HISS run on Li2RbF3 [Immm, No. 71], (100) face, 5.8 Å film finished: calculated Eg^dir = 8.405 eV
DFT-PBEsol run on AuRhIrLa2 [Pm, No. 6] finished: DOS near EF (about ±0.4 eV) = 0.614 states/eV per atom, VRH shear modulus G = 23.35 GPa, aggregate Young's modulus Y (VRH) = 64.68 GPa, enthalpy of mixing ΔH_mix from the Cmmm end members La2Rh2Au and La2Ir2Au = 1.542 meV atom⁻¹, νH = 0.385, polycrystalline longitudinal sound velocity = 3.312 km/s
LDA (VWN) run on SbInSeTe2 [R3m], sheet, 2 layers (remark: doubtful: the gap is so narrow that the bands may be crossed or inverted) finished: calculated bandgap energy = 0.11 eV
r2SCAN+SOC run on GaPdLa2 [P4/mmm, No. 123], (110) face, 12.9 Å film finished: DOS near EF (about ±0.2 eV) = 0.728 states/eV per atom
PBEsol+DMFT run on Mn5Ni [P-62m], (10-10) surface, 7.4 Å film finished: calculated bandgap energy = 0.00 eV
r2SCAN+rVV10 run on ordered In0.5Ga0.5S [P2_1/m, No. 11], (010) face, 7.3 Å film finished: ionization energy = 5.34 eV
rVV10 run on SrH2S2 [P-3m1, No. 164], neutral vacant hydrogen site, 45-atom cell, from the pure elements finished: ΔEf = 1.58 eV
BEEF-vdW run on GaRbCs2F6 [Fm-3m, No. 225], neutral vacant rubidium site, 40-atom cell finished: M_tot per cell = 1 μ_B, largest on-site spin moment = 0.061 μ_B
DFT-PBEsol run on SnPt2LaP [Cmme, No. 67], carbon substituting for phosphorus, 1 in 6 finished: DOS near EF (about ±0.4 eV) = 0.480 states/eV per atom
DFT-PBEsol run on La2CoZnBi [P4/mmm], neutral H interstitial, 30-atom cell finished: largest displacement of a host atom = 0.218 Å
B3PW91 run on KCsNH5 [Cm, No. 8] finished: calculated bandgap energy = 4.74 eV
DFT-PBEsol run on Cd4Hg3S5Se2 [Cm], Sb substituting for Se (next to 3 Cd and 1 Hg), 1 in 6 finished: calculated electronic gap between occupied and empty levels = 0.000 eV
DFT-PBEsol run on LiCaMgSiN3 [C2/m] finished: unit-cell edge length a = 5.543 Å, unit cell dimension b = 9.803 Å, unit cell dimension c = 5.986 Å, density = 2.910 g/cm³, mean nearest-neighbour distance = 1.927 Å, β (conventional cell) = 97.06 °; vs observed: a = 5.547, b = 9.844, c = 5.998 Å (single crystal, 293 K, single-crystal X-ray diffraction, on the paper's own axes)
DFT (LDA) run on MnY2Se4 [I4_1/amd, No. 141] finished: calculated largest spacing between adjacent energy levels near the Fermi level = 0.548 eV, calculated electronic gap between occupied and empty levels = 0.548 eV
DFT-PBEsol run on MgHfNi2Bi2 [I-42d], (110) surface, 6.5 Å film (remark: doubtful) finished: E_vac − EF = 4.13 eV
TM run on TiKS2 [R3m, No. 160] (remark: doubtful: it includes the strain energy of another functional's geometry) finished: formation energy per atom = -1.45 eV/atom